Ba4Sr3MgGe4 (Pm), +2.25% biaxial strain in the (001) plane
functional: MVS
computed smallest direct gap: 0.670 eV

2H-molybdenum ditelluride (P6_3/mmc), sheared by +1.5% between the [11-20] and [0001] axes
functional: HSE06
computed smallest direct gap: 1.443 eV
expt.: unstrained MoTe2 (P63/mmc): smallest direct gap 1.06 eV (spectroscopic ellipsometry)